Calculated properties

Crystal & Space group & Functional & V/N [Å³ per atom] & measured \\
\hline
calomel (mercurous chloride) & - & rVV10 & 27.8 & volume = 27.35 Å³/atom (diffraction) \\
zinc-blende mercury selenide & F$\bar{4}$3m & r2SCAN+D3 & 29.1 & volume = 27.98 Å³/atom (diffraction) \\
potassium tantalate & Pm$\bar{3}$m & B3LYP & 13.0 & volume = 12.69 Å³/atom (298 K, diffraction) \\
Li$_2$ZnGe & F$\bar{4}$3m & r2SCAN+rVV10 & 14.0 & volume = 14.28 Å³/atom (diffraction) \\
sodium trititanate & P2$_1$/m & rVV10 & 12.4 & volume = 12.16 Å³/atom (diffraction) \\
ZrTe3O8 & Ia-3 & BLYP & 17.4 & volume = 15.06 Å³/atom (293 K, diffraction) \\
uranium monoxide & Fm$\bar{3}$m & PBE0 & 14.6 & volume = 14.89 Å³/atom (diffraction) \\
magnesium chromite & Cmcm & r2SCAN+U, at 300 K with vibrations & 9.5 & MgCr2O4 (Fd-3m): volume = 10.32 Å³/atom (293 K, diffraction) \\
chalcopyrite lithium gallium telluride & I$\bar{4}$2d & r2SCAN & 30.0 & - \\
lanthanum nickel carbide & Amm2 & HSEsol & 13.4 & - \\
jalpaite Ag$_3$CuS$_2$ & - & optB86b-vdW & 17.7 & volume = 18.41 Å³/atom (diffraction) \\
rock-salt niobium carbide & - & PBEsol & 11.0 & volume = 11.16 Å³/atom (diffraction) \\